Calculated properties

MACE-MPA-0+D3(BJ) (machine-learned potential) run on SnGeS4 in P3m1, Ga substituting for Sn, 1 in 4 finished: substitution energy = 0.10 eV
r²SCAN run on monoclinic Mo2 S1 Se2 Te1 in P21/m, nanosheet, 2 monolayers finished: ionization potential = 5.47 eV
HSE06 run on orthorhombic B3 N1 P2 in Imm2 finished: calculated minimum direct band gap = 1.996 eV
SevenNet-l3i5 (machine-learned potential) run on orthorhombic P2 Zr1 in Pnma finished: E_f = -0.99 eV atom⁻¹
PBE+D3(BJ) run on tetragonal SnO finished: mean atomic volume = 17.5 Å3/atom [measured: volume = 18.13 Å³/atom (296 K, diffraction)]
PET-MAD-S 1.6+D3(BJ) (machine-learned potential) run on tetragonal As1 Nb1 in I41md finished: mean atomic volume = 17.3 Å3/atom [measured: volume = 17.39 Å³/atom (diffraction)]
PBE run on NiAgCu2 in P21/m, (010) surface, 6.6 Å film (remark: doubtful: it includes the strain energy of another functional's geometry) finished: surface energy γ = 1.58 J m-2
PET-OMat-S (machine-learned potential) run on TiAl2 in I41/amd, Zn substituting for Al (next to 6 Al and 6 Ti), 1 in 16 finished: substitution energy = 0.30 eV